| Compound | Space group | Case | Theory | Remark | top zone-centre optical mode [cm^-1] | expt. |
|---|---|---|---|---|---|---|
| Sc2HgIn | Fm-3m | - | HISS | without LO-TO splitting | 194 | - |
| Ta2HfSiC4 | P3m1 | - | hybrid DFT (HSE06) | without LO-TO splitting | 806 | - |
| Ca3PbS4 | P4/mmm | P = 2 GPa | DFT (r2SCAN) | without LO-TO splitting | 290 | - |
| L12 PtCu3 | - | P = 3 GPa | DFT-PBEsol | without LO-TO splitting | 249 | - |
| 2H-tungsten disulfide | - | - | rev-vdW-DF2 | without LO-TO splitting | 432 | highest zone-centre phonon = 438 cm⁻¹ (at 300 K, by infrared reflectance, on a pressed pellet) |
| In2Ga5As7 | R3m | - | DFT (r2SCAN) | without LO-TO splitting | 276 | - |
| RbIF2 | P63/mmc | - | DFT (LDA) | without LO-TO splitting | 483 | - |
| ordered Cs0.5K0.5Br | R-3m | - | DFT-PBEsol | without LO-TO splitting | 116 | - |
| Mn3HgTe4 | Pm | - | DFT-PBEsol | not the ground state; without LO-TO splitting | 193 | - |
| SnZrS2Te2 | Cm | - | rVV10 | without LO-TO splitting | 298 | - |
| B2 PtAl | Pm-3m | - | DFT (r2SCAN) | without LO-TO splitting | 224 | - |
| beta-krypton difluoride | - | - | DFT (LDA) | without LO-TO splitting | 548 | - |